Calculated properties

Task: estimate the HSE06@PBE result for laffittite (AgHgAsS$_3$) (biaxial ε$_∥$ = -1%, (001) plane).
Answer: calculated E$_g$ (direct) 2.214 eV
In experiments on unstrained AgHgAsS3 (Cc), the band gap is 1.9 eV (powder).

Task: estimate the vdW-DF-cx result for aluminum yttrium oxide (AlYO$_3$) (P3m1) (at 6 GPa).
Answer: mean atomic volume 11.1 Å3/atom
In the lab, AlYO3 (P63/mmc) at ambient pressure shows a volume of 12.34 Å³/atom (diffraction).

Q: What does PBEsol give for rhenium molybdenum oxide (ReMoO$_6$) (P4/mmm) (uniaxially strained by +1% along [100])?
A: The c is 7.537 Å, the mass density is 5.826 g/cm3, the mean nearest-neighbour distance is 1.873 Å, the shortest Mo–neighbor distance in the first coordination shell is 1.881 Å, the first-shell Mo bond distance (max.) is 1.921 Å and the average Poisson strain is -0.072 %.

Q: What does rSCAN give for ZrMoO5 (Pm) (+1% biaxial strain in the (010) plane)?
A: The calculated E$_g$ (direct) is 1.716 eV.

Task: estimate the PBE result for lithium cobalt oxide (Li$_8$CoO$_6$) (P6$_3$cm).
Answer: mean atomic volume 9.6 Å3/atom

Q: What does PBE give for YAg$_2$B$_2$C (I4/mmm)?
A: The mean density of states in a window of roughly ±0.2 eV centred on E$_F$ is 0.260 states/eV per atom.

Q: What does PBEsol give for Sc$_5$BN$_6$ (P3m1)?
A: The CBM effective mass is 0.41 m_e.

Q: What does r2SCAN give for In$_3$GaTe$_3$Se (Immm) (uniaxially strained by +2.4% along [100])?
A: The mean density of states in a window of roughly ±0.2 eV centred on E$_F$ is 0.395 states/eV per atom and the uniaxial stress σ (positive in tension) is 1.490 GPa.

Task: estimate the PBEsol result for silver bifluoride (R-3m) (remark: doubtful).
Answer: c 14.05 Å

Q: What does PBEsol give for Os2Al3C (Pmn21) (at 8 GPa)?
A: The mean density of states in a window of roughly ±0.4 eV centred on E$_F$ is 0.534 states/eV per atom.

Q: What does SevenNet-0+D3(BJ) (machine-learned potential) give for Cs$_3$K$_3$O$_2$Br$_2$ (Fmmm)?
A: The formation energy from the elements is -1.48 eV per atom.

Q: What does SevenNet-l3i5+D3(BJ) (machine-learned potential) give for potassium lanthanum titanium oxide (KLaTi$_2$O$_6$) (Amm2)?
A: The formation energy from the elements is -3.14 eV per atom.

Task: estimate the PBE result for MgCd$_2$SeTe$_2$ (Cm) (uniaxially strained by +3% along [010]).
Answer: strain energy 3.523 meV/atom and uniaxial stress σ (positive in tension) 1.110 GPa

Task: estimate the PET-OMat-S (machine-learned potential) result for beta-MoSi2 (P6222) (+3% biaxial strain in the (0001) plane).
Answer: strain energy 24.23 meV/atom and mean in-plane stress (negative in compression) 8.872 GPa

Task: estimate the GFN1-xTB (tight binding) result for AlB$_3$N$_4$ (Pmm2) (at 3 GPa).
Answer: mean atomic volume 9.8 Å3/atom

Q: What does r²SCAN+rVV10 give for sodium copper tungsten oxide (Na$_2$Cu$_2$WO$_6$) (C2/m) (remark: doubtful: it includes the strain energy of another functional's geometry)?
A: The formation energy from the elements is -1.66 eV per atom.

Q: What does MACE-MPA-0 (machine-learned potential) give for barium hafnium lead oxide (Ba$_3$HfPb$_2$O$_9$) (P4/mmm) (remark: without LO-TO splitting)?
A: The top zone-centre optical mode is 651 cm^-1.

Task: estimate the r²SCAN+rVV10 result for tungsten molybdenum telluride (W$_3$MoTe$_8$) (P-6m2) (remark: doubtful).
Answer: reciprocal of the direction-averaged inverse hole effective mass 0.502 m_e

Task: estimate the GW (G0W0 from PBE) result for CaTiO3 (Pm-3m) (on the lattice of SrTiO3).
Answer: calculated electronic band gap 3.27 eV
Experimentally, unstrained CaTiO3 (orthorhombic, Pnma) has a band gap of 3.6 eV.

Task: estimate the rev-vdW-DF2 result for WSeTe (Pnnm).
Answer: formation energy from the elements -0.29 eV per atom

Task: estimate the r²SCAN0 result for BaPbTi2O6 (R3m).
Answer: calculated electronic band gap 4.63 eV

Q: What does r²SCAN+D3(BJ) give for strontium calcium tin oxide (SrCaSn$_2$O$_6$) (Pmma) (ordered Pmma structure with 67% unlike-atom pairs) (remark: doubtful: it includes the strain energy of another functional's geometry)?
A: The energy relative to the Imm2 ordering is 4.333 meV/atom.

Task: estimate the LDA result for famatinite (Cu$_3$SbS$_4$) (under biaxial strain of +3% in the (100) plane, other dimensions fixed).
Answer: mean density of states in a window of roughly ±0.2 eV centred on E$_F$ 0.345 states/eV per atom, strain energy 18.17 meV/atom and mean in-plane stress (negative in compression) 4.811 GPa

Q: What does PBEsol give for klockmannite copper(II) selenide (P6$_3$/mmc) (biaxial ε$_∥$ = +2%, (0001) plane)?
A: The mean density of states in a window of roughly ±0.4 eV centred on E$_F$ is 0.372 states/eV per atom, the strain energy is 9.377 meV/atom and the mean in-plane stress (negative in compression) is 3.790 GPa.